At the PET-OMAD-S+D3(BJ) (machine-learned potential) level, GaSc₂N₃ [Cmcm, No. 63] (-3% equibiaxial strain in (100)) shows a volume of 11.8 Å³/atom. According to PBEsol, Na₂AuCoO₄ [Pm, No. 6] (under an applied pressure of 2 GPa) has a calculated band gap of 0.53 eV. At the PET-MAD-S 1.6 (machine-learned potential) level, AgScPt₂Ga₂ [P-3m1, No. 164] shows a shear modulus (Hill average) of 45.80 GPa, a Young's modulus (Hill average) of 123.3 GPa, an elastic constant C11 of 245.3 GPa, an elastic constant C12 of 131.7 GPa, an elastic constant C13 of 84.30 GPa and an elastic constant C33 of 158.5 GPa. At the HSE06+D3(BJ) level, HfVPt₂Se₈ [P2/m, No. 10] (antiferromagnetic order between adjacent (010) planes) shows a calculated band gap of 0.00 eV. According to HSE06, a 2D form of ZrO₂ has an electron affinity of 2.76 eV. At the PET-MAD-S 1.6 (machine-learned potential) level, ordered Nb₀.₅Ta₁.₅C [C2/m, No. 12] shows a volume of 13.9 Å³/atom. At the LMBJ level, S₂As₂O₉ [P2₁/c, No. 14] (under an applied pressure of 0.5 GPa) (remark: doubtful) shows a hole mass (harmonic mean over directions) of 2.622 m_e. According to MS1, IrN₂ [P2₁/c, No. 14] (uniaxial strain ε = -0.5% along [010]) has a mean electron effective mass of 1.47 m_e. At the r2SCAN-L level, B1 ZnSe shows a volume of 19.0 Å³/atom. As measured, ZnSe (F-43m) has a volume of 22.55 Å³/atom (diffraction). At the r2SCAN level, Pb₄SSe₂Te [R3m, No. 160] (R3m atomic arrangement with 10% mixed pairs) shows a formation energy of -0.63 eV/atom. At the r2SCAN+rVV10 level, Ti₄CuNi [P4/mmm, No. 123] (under an applied pressure of 2 GPa) shows a volume of 14.5 Å³/atom. At the GFN1-xTB (tight binding) level, VW3Se8 [Pmm2] (-1.5% biaxial strain in the (010) plane) shows a calculated band gap of 0.00 eV. At the HSE06 level, Ti₄Mo₃ [Cm, No. 8] (+2% equibiaxial strain in (010)) shows a calculated band gap of 0.00 eV. According to PBEsol, rocksalt NpS (+0.8% equibiaxial strain in (001)) (remark: doubtful) has an energy relative to the unstrained cell of 2.200 meV/atom. At the MACE-MPA-0 (machine-learned potential) level, Mg₂TaN₃ [C2/c, No. 15] (uniaxial strain ε = +1.5% along [010]) shows an energy relative to the unstrained cell of 0.836 meV/atom and a uniaxial stress, positive in tension of 1.471 GPa. At the PBEsol level, CrAu₃ [Pm-3m, No. 221] (-1% equibiaxial strain in (001)) shows a net magnetic moment of 1.12 μB/atom.